First-principles data

trigonal MnVO$_{2}$F$_{4}$ (space group No. 144) / PBE+U / magnetic moment: 0.5 μB/atom
triclinic copper(II) metavanadate (space group No. 2), ε$_{biax}$ = -0.75% in the (010) plane / DFT (PBE) / magnetic moment: 0.1 μB/atom
orthorhombic Os$_{9}$Fe$_{3}$B$_{5}$ (space group No. 38) / DFT (PBE) / magnetic moment: 0.1 μB/atom
tetragonal PbCr$_{2}$GeO$_{6}$ (space group No. 99) / DFT-LDA / magnetic moment: 0.4 μB/atom
rhombohedral TiVO$_{3}$ (space group No. 161) / r2SCAN meta-GGA (remark: not the ground state) / magnetic moment: 0.6 μB/atom
Rb2Sc2Cr2O7 (space group P-3m1) / PBE+U / magnetic moment: 0.5 μB/atom
monoclinic Cu$_{2}$FeO$_{3}$ (space group No. 7) / r2SCAN meta-GGA / magnetic moment: 0.0 μB/atom
rhombohedral lithium iron(II) phosphate (space group No. 148), ε$_{biax}$ = +4.5% in the (0001) plane / LAK (remark: not the ground state) / magnetic moment: 0.0 μB/atom [experiment: unstrained LiFePO4 (orthorhombic olivine, Pnma): saturation moment per atom 0.6286 μB (single crystal, in a saturating field, 5 K, pulsed-field magnetization)]
monoclinic Ag$_{2}$Ti$_{8}$CrO$_{19}$ (space group No. 12) / PBE+U / magnetic moment: 0.1 μB/atom
hexagonal FeSbS$_{2}$Se$_{2}$ (space group No. 187) / rVV10 (remark: not the ground state) / magnetic moment: 0.3 μB/atom
tetragonal Hf$_{4}$CrN$_{5}$ (space group No. 87) / DFT-LDA / magnetic moment: 0.2 μB/atom
cobaltous bromide, freestanding sheet, uniaxial ε = +0.8% along the shortest lattice translation / WC / magnetic moment: 1.0 μB/atom
tetragonal distrontium rhodate (space group No. 139), P = 9 GPa / r2SCAN meta-GGA / magnetic moment: 0.2 μB/atom
trigonal ordered Ta$_{0.25}$Nb$_{0.75}$Co$_{2}$ (space group No. 156), moments aligned ferromagnetically / r2SCAN meta-GGA (remark: doubtful) / magnetic moment: 0.9 μB/atom
rhombohedral NiMnSSe (space group No. 160) / PBE+rVV10L / magnetic moment: 0.0 μB/atom
tetragonal potassium trifluoronickelate (space group No. 123), P = 1.5 GPa / DFT (PBEsol) / magnetic moment: 0.0 μB/atom
TiVS2Se2 (space group P3m1) / PBE+D3(BJ) / magnetic moment: 0.1 μB/atom
FePtNi (space group P3m1) / DFT-LDA / magnetic moment: 1.2 μB/atom
hexagonal BiVS$_{4}$ (space group No. 187) / r2SCAN meta-GGA / magnetic moment: 0.2 μB/atom
NaMnO2 (space group P-1), -1.2% biaxial strain in the (001) plane / DFT (PBEsol) / magnetic moment: 0.0 μB/atom
vanadium(IV) telluride, freestanding sheet / HSE06 hybrid DFT / magnetic moment: 0.3 μB/atom
ReFe3Ge8 (space group C222) / DFT (PBEsol) / magnetic moment: 0.3 μB/atom
cubic tetrairon mononitride (space group No. 221) / DFT (PBE) / magnetic moment: 2.0 μB/atom [experiment: saturation moment per atom 1.77 μB (γ′, antiperovskite, 0 K)]
MnFePt6 (space group P4/mmm) / DFT (PBEsol) / magnetic moment: 1.1 μB/atom